Calculated properties

PBE0 run on ordered Hf0.5Zr0.5O2 (#123) finished: theoretical energy band gap = 5.7 eV
PBE run on vacancy-ordered double perovskite SnK2Cl6 (#225) finished: theoretical energy band gap = 2.5 eV
HSE06 run on WMo2O9 (#164) finished: theoretical energy band gap = 1.1 eV
PBE run on TiTaV2C4 (#13), (100) biaxial strain, ε = +1.5% finished: theoretical energy band gap = 0.0 eV
GLLB-SC run on KScHf2O6 (Amm2) finished: theoretical energy band gap = 6.4 eV
HSE06@PBE run on In3Ru (#136), uniaxially strained by -3% along [001] finished: theoretical energy band gap = 0.5 eV
HSE06@PBE run on Na2SnO3 (Cmcm) finished: theoretical energy band gap = 3.7 eV [observed: Na2SnO3 (C2/c): band gap 4.2 eV (powder, diffuse reflectance at room temperature)]
WC run on orthorhombic TiBaO3 finished: theoretical energy band gap = 2.3 eV [observed: TiBaO3 (P4mm): band gap 3.1 eV (single crystal)]
WC run on MgCd2Zn2S5 (R3m), at 4 GPa finished: theoretical energy band gap = 1.8 eV
HSE06@PBE run on Rb2NaBiF6 (P4/mmm) finished: theoretical energy band gap = 4.5 eV
LDA run on GaAl2B2N5 (Cm), -2% uniaxial strain along [001] finished: theoretical energy band gap = 3.0 eV
HSE06 run on W2Mo2Se7Te (#156) finished: theoretical energy band gap = 1.0 eV
PBE+D3(BJ) run on AlB7As8 (P-6m2) finished: theoretical energy band gap = 0.5 eV
HSEsol+SOC run on CuAu-ordered GaAlN2 (P-4m2) finished: theoretical energy band gap = 3.9 eV
PBEsol0 run on Cd2Sn4Se3Te3 (#10), under 4 GPa pressure finished: theoretical energy band gap = 0.0 eV
PBEsol run on ordered GaSe0.75S0.25 (#156) finished: theoretical energy band gap = 1.0 eV